cubic HfPbO3 by PBEsol -> shear modulus (Hill average) 92.81 GPa, Young's modulus (Hill average) 237.9 GPa, elastic constant C11 357.8 GPa, elastic constant C12 93.16 GPa, elastic constant C44 72.96 GPa
MgCdHgTe3 [P3m1] by r²SCAN -> shear modulus (Hill average) 13.87 GPa, Young's modulus (Hill average) 37.24 GPa, elastic constant C11 62.72 GPa, elastic constant C12 30.60 GPa, elastic constant C13 26.05 GPa
CsSrI3 [Pm-3m] by PBE -> shear modulus (Hill average) 6.02 GPa, Young's modulus (Hill average) 15.65 GPa, elastic constant C11 30.11 GPa, elastic constant C12 4.42 GPa, elastic constant C44 3.43 GPa
tetragonal strontium oxide (SrO2) [I4/mmm, No. 139] by r²SCAN -> shear modulus (Hill average) 49.01 GPa, Young's modulus (Hill average) 123.7 GPa, elastic constant C11 178.3 GPa, elastic constant C12 68.63 GPa, elastic constant C13 41.54 GPa
Hf2ZrSnO8 [Pm] by SevenNet-l3i5 (machine-learned potential) -> shear modulus (Hill average) 59.12 GPa, Young's modulus (Hill average) 155.5 GPa, Poisson's ratio (Hill average) 0.315, longitudinal speed of sound in a polycrystal 5.240 km/s, transverse speed of sound in a polycrystal 2.721 km/s, elastic Debye temperature 395.5 K
In4Se3S [P3m1] by MACE-MPA-0+D3(BJ) (machine-learned potential) -> shear modulus (Hill average) 16.10 GPa, Young's modulus (Hill average) 40.76 GPa, elastic constant C11 70.05 GPa, elastic constant C12 26.56 GPa, elastic constant C13 10.31 GPa, elastic constant C33 41.27 GPa
cubic intermetallic W6FeNi [Pm-3, No. 200] by SevenNet-l3i5 (machine-learned potential) -> shear modulus (Hill average) 87.36 GPa, Young's modulus (Hill average) 232.6 GPa, elastic constant C11 436.0 GPa, elastic constant C12 126.1 GPa, elastic constant C44 58.35 GPa, Poisson's ratio (Hill average) 0.331
In4BP5 [Cm] by PET-OMAD-S (machine-learned potential) -> shear modulus (Hill average) 35.23 GPa, Young's modulus (Hill average) 91.12 GPa, Poisson's ratio (Hill average) 0.293, Vickers hardness (empirical estimate) 5.319 GPa, longitudinal speed of sound in a polycrystal 5.053 km/s, transverse speed of sound in a polycrystal 2.732 km/s
PbSrHf2O6 [P4/mmm] by MACE-MPA-0 (machine-learned potential) -> shear modulus (Hill average) 90.26 GPa, Young's modulus (Hill average) 229.7 GPa, elastic constant C11 324.8 GPa, elastic constant C12 92.87 GPa, elastic constant C13 89.64 GPa, elastic constant C33 320.0 GPa
Sn3S2Se [P-3m1] by PBEsol -> shear modulus (Hill average) 30.53 GPa, Young's modulus (Hill average) 78.05 GPa, elastic constant C11 98.47 GPa, elastic constant C12 30.34 GPa, elastic constant C13 47.56 GPa, elastic constant C33 79.61 GPa
Zn4GeSiO8 [I-4] by rigid-ion Morse (force field) -> shear modulus (Hill average) 41.31 GPa, Young's modulus (Hill average) 112.6 GPa, elastic constant C11 158.1 GPa, elastic constant C12 109.5 GPa, elastic constant C13 132.6 GPa, elastic constant C33 196.3 GPa
trigonal copper scandium gallium oxide (Cu2ScGaO4) [P-3m1, No. 164] by PBE -> shear modulus (Hill average) 48.68 GPa, Young's modulus (Hill average) 130.7 GPa, elastic constant C11 198.5 GPa, elastic constant C12 73.34 GPa, elastic constant C13 93.35 GPa
tetragonal potassium magnesium arsenide (KMgAs) [P4/nmm, No. 129] by PW91 -> shear modulus (Hill average) 18.43 GPa, Young's modulus (Hill average) 45.00 GPa, elastic constant C11 66.21 GPa, elastic constant C12 9.70 GPa, elastic constant C13 14.56 GPa
trigonal cadmium zinc telluride (Cd7ZnTe8) [P3m1, No. 156] by PET-OMat-S (machine-learned potential) -> shear modulus (Hill average) 13.30 GPa, Young's modulus (Hill average) 35.35 GPa, elastic constant C11 52.91 GPa, elastic constant C12 27.58 GPa, elastic constant C13 22.05 GPa, elastic constant C33 60.24 GPa
hexagonal vanadium ruthenium silicide (VRuSi) [P-62m, No. 189] by PET-OMat-S (machine-learned potential) -> shear modulus (Hill average) 81.41 GPa, Young's modulus (Hill average) 215.7 GPa, elastic constant C11 334.8 GPa, elastic constant C12 149.1 GPa, elastic constant C13 163.6 GPa, elastic constant C33 244.7 GPa
GaVO4 [Cmmm] by PET-OMAD-S (machine-learned potential) -> shear modulus (Hill average) 92.46 GPa, Young's modulus (Hill average) 239.2 GPa
hexagonal intermetallic Be5Zn [P6/mmm, No. 191] by PET-OMAD-S (machine-learned potential) -> shear modulus (Hill average) 87.97 GPa, Young's modulus (Hill average) 206.4 GPa, elastic constant C11 224.1 GPa, elastic constant C12 72.57 GPa, elastic constant C13 18.75 GPa, elastic constant C33 279.1 GPa
cubic Pd [Fm-3m, No. 225] by MEAM (force field) -> shear modulus (Hill average) 49.76 GPa, Young's modulus (Hill average) 137.6 GPa, elastic constant C11 234.7 GPa, elastic constant C12 176.8 GPa, elastic constant C44 71.53 GPa, Poisson's ratio (Hill average) 0.383 [observed: shear modulus 48.3 GPa, Young's modulus 113 GPa (polycrystal, 291 K, cast, static or longitudinal vibrations), C11 227.1 GPa (fcc, 298 K), C12 176.04 GPa (single crystal, 300 K), C44 71.73 GPa (cubic, single crystal, 300 K), Poisson's ratio 0.39 (polycrystal, 295 K)]
BiSbTe3 [C2] by SevenNet-l3i5 (machine-learned potential) (remark: doubtful: it relaxed to a cell whose proportions differ from the given one's by over 8%) -> shear modulus (Hill average) 3.90 GPa, Young's modulus (Hill average) 10.48 GPa, Poisson's ratio (Hill average) 0.343, longitudinal speed of sound in a polycrystal 1.598 km/s, transverse speed of sound in a polycrystal 0.781 km/s, elastic Debye temperature 78.36 K
trigonal yttrium scandium indium nitride (YScInN3) [P3m1, No. 156] by PET-OMat-S (machine-learned potential) -> shear modulus (Hill average) 91.78 GPa, Young's modulus (Hill average) 231.6 GPa, elastic constant C11 316.1 GPa, elastic constant C12 99.42 GPa, elastic constant C13 80.88 GPa, elastic constant C33 306.1 GPa
monoclinic intermetallic Co5Pd3 [Pm, No. 6] by MEAM (force field) -> shear modulus (Hill average) 98.33 GPa, Young's modulus (Hill average) 259.2 GPa, Poisson's ratio (Hill average) 0.318, longitudinal speed of sound in a polycrystal 6.035 km/s, transverse speed of sound in a polycrystal 3.118 km/s, elastic Debye temperature 446.6 K
hexagonal diamond Si by Tersoff (force field) -> shear modulus (Hill average) 51.96 GPa, Young's modulus (Hill average) 132.4 GPa, elastic constant C11 172.3 GPa, elastic constant C12 69.27 GPa, elastic constant C13 51.80 GPa, elastic constant C33 189.8 GPa [observed: Si (Fd-3m): shear modulus 64.1 GPa, Young's modulus 161 GPa (polycrystal, polysilicon)]
fluorite-type BaCl2 by SevenNet-0 (machine-learned potential) -> shear modulus (Hill average) 8.50 GPa, Young's modulus (Hill average) 23.04 GPa, elastic constant C11 43.02 GPa, elastic constant C12 18.30 GPa, elastic constant C44 6.59 GPa, Poisson's ratio (Hill average) 0.355
wurtzite CdTe [P63mc], started as Cmc21 by LDA -> shear modulus (Hill average) 14.78 GPa, Young's modulus (Hill average) 40.06 GPa, elastic constant C11 66.97 GPa, elastic constant C12 38.42 GPa, elastic constant C13 31.45 GPa [observed: CdTe (F-43m): shear modulus 14 GPa (polycrystal, 298 K); CdTe (cubic, F-43m): Young's modulus 36.52 GPa]